First-principles data

DFT (PBEsol) predicts that PdMg₂H₄ in I4/mmm, No. 139 has a V/N of 8.9 Å3/atom.
DFT-LDA predicts that PbZnP₂ in I4̄2d, No. 122 (biaxially strained by +3% in the (001) plane) has a V/N of 23.2 Å3/atom.
DFT (PBEsol) gives MgTiGa2 in P4/mmm (+1.6% uniaxial strain along [001]) a V/N of 16.1 Å3/atom.
DFT (PBEsol) predicts that tolovkite (IrSbS) in P2₁3, No. 198 has a V/N of 18.2 Å3/atom. Experimentally, IrSbS (Pca21) has a volume of 18.23 Å³/atom (diffraction).
DFT (PBEsol) predicts that germanium-I has a V/N of 22.9 Å3/atom. Experimentally, Ge (Fd-3m) has a volume of 22.64 Å³/atom (298 K, diffraction).
DFT (r2SCAN) gives SrCAs₂ in R3̄m, No. 166 a V/N of 34.1 Å3/atom.
DFT-LDA gives calcium difluoride in P6̄2m, No. 189 a V/N of 11.4 Å3/atom. As measured, CaF2 (Fm-3m) has a volume of 13.58 Å³/atom (diffraction).
PET-OMat-S (machine-learned potential) gives SnGe₂N₄ in Imma, No. 74 a V/N of 11.4 Å3/atom.
hybrid DFT (HSE06) gives Au₄Sc in I4/m, No. 87 a V/N of 17.7 Å3/atom.
GFN1-xTB (tight binding) predicts that Mo₄S₂Se₅Te in P3m1, No. 156 (remark: doubtful: it relaxed to a cell whose proportions differ from the given one's by over 8%) has a V/N of 19.2 Å3/atom.
DFT (r2SCAN) gives Hg₂CdMgTe₄ in P4̄2m, No. 111 a V/N of 35.0 Å3/atom.
DFT-LDA predicts that strontium dihydride in Fm3̄m, No. 225 has a V/N of 15.7 Å3/atom. Measurements on SrH2 (Pnma) find a volume of 14.93 Å³/atom (293 K, diffraction).